[DFT (r2SCAN)] TiV3Zn2C2 (P3m1): maximum ρλ over the transport axes = 27.5 ×10⁻¹⁶ Ω m²
[r2SCAN+rVV10 shifted to the HSE06 gap] C20H14Cl6Hg3N4 (P-1): n(589 nm) at 22° from the a axis = 1.79, refractive index at 589 nm in a direction 24° from the b axis = 2.04, index of refraction at 589 nm for light polarized 21° from the c-axis = 2.57
[DFT (r2SCAN)] CoFeS3 (Cmc2_1): principal component of the electric field gradient at the cobalt site = -1.74 ×10²¹ V/m², (V_xx − V_yy)/V_zz at the Co site = 0.51, Co quadrupolar coupling constant C_Q (absolute value) = 17.7 MHz, highest NQR transition frequency for Co = 3.69 MHz, principal component of the electric field gradient at the iron site = 2.93 ×10²¹ V/m², (V_xx − V_yy)/V_zz at the Fe site = 0.85
[r2SCAN+rVV10] MnRh2Te4 (Fd-3m): magnetic moment per atom = 0.00 μ_B/atom
[DFT (r2SCAN)] SrAuZn2Sn (Imm2): mean Bader atomic volume of strontium = 19.4 Å³, mean Bader atomic volume of gold = 28.9 Å³, mean Bader atomic volume of zinc = 18.8 Å³, mean Bader atomic volume of tin = 25.8 Å³
[DFT (r2SCAN)] MnCu2Zn6 (C2/m) (remark: metallic, and in good metals electrons carry most of the heat): Pugh ratio (K/G) = 3.10, longitudinal wave speed c_L = 4.42 km s⁻¹, transverse acoustic velocity = 2.10 km s⁻¹, Debye velocity = 2.36 km s⁻¹, θ_D = 296 K, lower limit of lattice thermal conductivity = 0.85 W m⁻¹ K⁻¹
[DFT (r2SCAN)] Y8C3As2 (C2/m): magnetic moment per atom = 0.25 μ_B/atom
[r2SCAN+U] mozartite CaMnSiO4(OH): volume per atom = 10.3 Å³ per atom; vs expt.: volume 10.16 Å³/atom (100 K, diffraction)
[r2SCAN+U] NaBaNpBr6 (P-31c): local magnetic moment on Np = 3.78 Bohr magnetons
[DFT (r2SCAN)] Li2AlBS4 (I-4): E above hull = 28 meV per atom, cohesive energy E_c = 4.26 eV atom⁻¹, density = 2.15 g/cm3
[r2SCAN+rVV10] La4Pd3Te8 (P-4m2): intensity reflection coefficient at 450 nm = 43 %, intensity reflection coefficient at 550 nm = 48 %, intensity reflection coefficient at 633 nm = 41 %, intensity reflection coefficient at 650 nm = 40 %
[r2SCAN + spin-orbit coupling] NaIn(SeO3)2 (Pnma): spin-splitting energy ΔE (VB) = 0.00 meV, valence-band spin-splitting strength α_v = 0.00 eV Å, magnitude of the conduction-band spin splitting = 0.00 meV, spin-splitting strength α in the conduction band = 0.00 eV Å
[r2SCAN+rVV10] C20H12Cd3N14S6 (P-1): occupation n_4d per Cd atom = 10, occupied Cd 4d band centre relative to the VBM = -6.98 eV, occupation n_2p per C atom = 2.4, occupied C 2p band centre relative to the VBM = -4.88 eV, occupation n_2p per N atom = 3.4, occupied N 2p band centre relative to the VBM = -4.03 eV
[r2SCAN+U] Na3Co(AsO4)(CO3) (P2_1): occupation n_4p per As atom = 1.2, occupied As 4p band centre relative to the VBM = -5.19 eV, occupation n_2p per O atom = 5.0, occupied O 2p band centre relative to the VBM = -3.15 eV
[DFT (r2SCAN)] ScPt2In (Cmcm): 400–700 nm absorption cross section per volume of a sphere in water in the small-particle limit = 20 μm²/μm³, 700–1350 nm absorption cross section per volume of a sphere in water in the small-particle limit = 5.0 μm²/μm³
[r2SCAN+rVV10] DyPaS4 (P2/m): electron effective mass = 4.40 m0
[DFT (r2SCAN)] PdAg2Au3 (P21/m): principal component of the electric field gradient at the palladium site = -1.38 ×10²¹ V/m², (V_xx − V_yy)/V_zz at the Pd site = 0.50, Pd quadrupolar coupling constant C_Q (absolute value) = 22.1 MHz, highest NQR transition frequency for Pd = 6.34 MHz
[r2SCAN shifted to the HSE06 gap] LaMgReO6 (P312): refractive index perpendicular to the c axis at 589 nm = 2.32, refractive index n_c at 589 nm = 2.35
[DFT (r2SCAN)] BaMgAg3 (P6_3/mmc): principal component of the electric field gradient at the barium site = -2.48 ×10²¹ V/m², (V_xx − V_yy)/V_zz at the Ba site = 0.00, Ba quadrupolar coupling constant C_Q (absolute value) = 14.1 MHz, highest NQR transition frequency for Ba = 7.07 MHz, principal component of the electric field gradient at the magnesium site = -0.03 ×10²¹ V/m², principal component of the electric field gradient at the silver site = -9.01 ×10²¹ V/m²
[r2SCAN+rVV10] U3NbSb5 (P6_3/mcm): occupied Sb 5s band center relative to the Fermi level = -9.77 eV, occupation n_5p per Sb atom = 3.3, occupied Sb 5p band center relative to the Fermi level = -3.15 eV
[DFT (r2SCAN)] Sr2ZnPdO5 (Cmc2_1): calculated volume deformation potential of the minimum direct band gap = 0.82 eV, modulus of hydrostatic compression = 78.6 GPa
[DFT (r2SCAN)] Pr2Pt2In (P4/mbm): unscreened plasma energy of the conduction electrons = 4.03 eV, smallest eigenvalue of the unscreened plasma frequency tensor = 3.85 eV, position of the lowest plasmon resonance = 10.22 eV, localized surface plasmon resonance quality factor −ε_1/ε_2 at 633 nm = 0.08, absorptance averaged over the solar spectrum in the opaque limit = 41 %, visible transmittance T_vis at a film thickness of 10 nm = 30 %
[DFT (r2SCAN)] Ho4Ni2InGe4 (C2/m): E_form = -0.87 eV atom⁻¹
[DFT (r2SCAN)] La3Sc2Ga4 (C2/m): intensity reflection coefficient at 450 nm = 50 %, intensity reflection coefficient at 550 nm = 53 %, intensity reflection coefficient at 633 nm = 53 %, intensity reflection coefficient at 650 nm = 53 %
[DFT (r2SCAN)] Fr2Np2O7 (C2/m): size of the spin moment per neptunium atom with spin-orbit interaction included = 0.79 Bohr magnetons
[DFT (r2SCAN)] Y3RhPt2InGe2 (Amm2): E_form = -1.09 eV atom⁻¹
[DFT (r2SCAN)] YZn2Ga (Amm2): absorptive part of the interband relative permittivity at 0.5 eV = 35, absorptive part of the interband relative permittivity at 0.75 eV = 40, absorptive part of the interband relative permittivity at 1 eV = 36, absorptive part of the interband relative permittivity at 1.25 eV = 30, absorptive part of the interband relative permittivity at 1.5 eV = 29, absorptive part of the interband relative permittivity at 2 eV = 25
[DFT (r2SCAN)] SrSiO3 (R-3c): electron density-of-states effective mass = 0.48 m0, effective density of states in the conduction band at room temperature = 8.3e+18 per cm³, gap to the next-higher conduction band = 1.33 eV, hole mass = 15 m0, hole density-of-states effective mass = 21 m0, valence band effective density of states N_v at room temperature = 2.5e+21 per cm³
[hybrid DFT (HSE06)] Ni(NH3)2C2O4 (C2/c): max. abs. magnetic moment per Ni atom (within atomic spheres) = 1.71 Bohr magnetons
[DFT (r2SCAN)] Tb2GeB2O8 (Pbcn): occupation n_2p per B atom = 1.0, occupied B 2p band centre relative to the VBM = -5.10 eV, occupation n_2p per O atom = 4.9, occupied O 2p band centre relative to the VBM = -2.48 eV
[DFT (r2SCAN)] henmilite Ca2Cu[B(OH)4]2(OH)4 (P-1): electron m* at 16° relative to the a axis = 4.4 m0, electron effective mass at 14° from the c axis = 8.3 m0
[hybrid DFT (HSE06)] Tl3Ba2UTe6 (C2/m): calculated band-gap energy = 0.93 eV